How well do first-principles methods describe TiP-type ZrAs?

Lattice constant a: expt.: 3.805 Å (powder X-ray diffraction); 3.8 Å (hexagonal) | calculated: GGA-PBEsol 3.783 Å; r²SCAN 3.831 Å; GGA-PBE 3.833 Å
Lattice constant c: expt.: 12.866 Å (powder X-ray diffraction); 12.87 Å (hexagonal); 12.867 Å (diffraction) | calculated: GGA-PBEsol 12.83 Å; r²SCAN 12.9 Å; GGA-PBE 12.95 Å
Resistivity at 300 K: expt.: 393 μΩ cm (powder, 300 K, four-lead) | calculated: GGA-PBEsol 30.86 μΩ cm; r²SCAN 36.97 μΩ cm
Band gap: expt.: 0 eV (metallic, no gap) | calculated: rev-vdW-DF2 0.00 eV; LDA (VWN) 0.00 eV; GGA-PBE 0.00 eV; optPBE-vdW 0.00 eV; r2SCAN+rVV10 0.00 eV; HSE 0.00 eV; WC 0.00 eV; r2SCAN+SOC 0.00 eV; r²SCAN 0.00 eV; GGA-PBEsol 0.00 eV; revPBE 0.00 eV; HSE12 0.00 eV; SCAN+rVV10 0.00 eV; DFT-LDA 0.00 eV
Volume: expt.: 20.16 Å³/atom (diffraction) | calculated: rSCAN 20.42 Å³/atom; revPBE 20.78 Å³/atom; DFT-LDA 19.57 Å³/atom; SCAN 20.31 Å³/atom; HSE 20.18 Å³/atom; SCAN+rVV10 20.22 Å³/atom; MACE-MPA-0 (machine-learned potential) 20.52 Å³/atom; optPBE-vdW 20.88 Å³/atom; WC 19.93 Å³/atom; PET-MAD-S 1.6 (machine-learned potential) 20.56 Å³/atom; rev-vdW-DF2 20.35 Å³/atom; PET-OMat-S (machine-learned potential) 20.63 Å³/atom; GGA-PBEsol 19.86 Å³/atom; r²SCAN 20.49 Å³/atom